First-principles data

Eu2Pa2O7 (Fd-3m)
functional: r2SCAN meta-GGA
average volume per atom: 15.8 Å³ per atom

Nb4MoC5 (I4/m)
functional: r2SCAN meta-GGA
average volume per atom: 11.1 Å³ per atom

Ti2TaO5N (I41md)
functional: HSE06 hybrid DFT
average volume per atom: 11.9 Å³ per atom

Ho8Ir7Si (Pm-3m)
functional: r2SCAN meta-GGA
average volume per atom: 19.7 Å³ per atom

Ba5O4F2 (P-3m1)
functional: r²SCAN+rVV10
average volume per atom: 20.5 Å³ per atom

BaNiO2 (I-42d)
functional: r²SCAN+U
average volume per atom: 15.4 Å³ per atom
experiment: BaNiO2 (Cmcm): volume = 15.66 Å³/atom (diffraction)

InVI3 (Cmcm)
functional: r²SCAN+U
average volume per atom: 35.1 Å³ per atom

NaCaSiTe3 (C2/m)
functional: r2SCAN meta-GGA
average volume per atom: 32.9 Å³ per atom

MnTiO4 (P2_12_12)
functional: r²SCAN+U
average volume per atom: 9.7 Å³ per atom

RaCd18Zn17Se36 (P-4m2)
functional: HSEsol
average volume per atom: 25.6 Å³ per atom

FeB (iron monoboride) (Pnma)
functional: r2SCAN meta-GGA
average volume per atom: 8.1 Å³ per atom

alpha-germanium telluride (R3m)
functional: rev-vdW-DF2
average volume per atom: 27.6 Å³ per atom
experiment: GeTe (Fm-3m): volume = 26.81 Å³/atom (diffraction)

Mn5Ga2Al (I4/mmm)
functional: r2SCAN meta-GGA
average volume per atom: 14.0 Å³ per atom

Zr6C5As2 (R-3m)
functional: r2SCAN meta-GGA
average volume per atom: 14.5 Å³ per atom

RbCa3FeNb3O13 (P2_1)
functional: r2SCAN meta-GGA
average volume per atom: 13.2 Å³ per atom

Ni5AlGe3 (P6_3/mcm)
functional: r2SCAN meta-GGA
average volume per atom: 12.1 Å³ per atom

NbO2 (I41/amd)
functional: r2SCAN meta-GGA
average volume per atom: 11.8 Å³ per atom
experiment: NbO2 (I41/a): volume = 11.59 Å³/atom (diffraction)

cubic perovskite BaNbO3 (Pm-3m)
functional: r²SCAN+rVV10
average volume per atom: 13.7 Å³ per atom
experiment: volume = 13.18 Å³/atom (diffraction)

Lu2YC (R-3m)
functional: r²SCAN+D4
average volume per atom: 23.5 Å³ per atom

YV3O9 (C2/c)
functional: r2SCAN meta-GGA
average volume per atom: 18.3 Å³ per atom

Li47TcO23N (Pm)
functional: r2SCAN meta-GGA
average volume per atom: 7.8 Å³ per atom

NiAl3 (Cmcm)
functional: r2SCAN meta-GGA
average volume per atom: 14.4 Å³ per atom

Bi7Ta3O18 (P1)
functional: r2SCAN meta-GGA
average volume per atom: 14.7 Å³ per atom
experiment: volume = 14.47 Å³/atom (293 K, diffraction)

Pd4Sb (I4/m)
functional: r2SCAN meta-GGA
average volume per atom: 15.9 Å³ per atom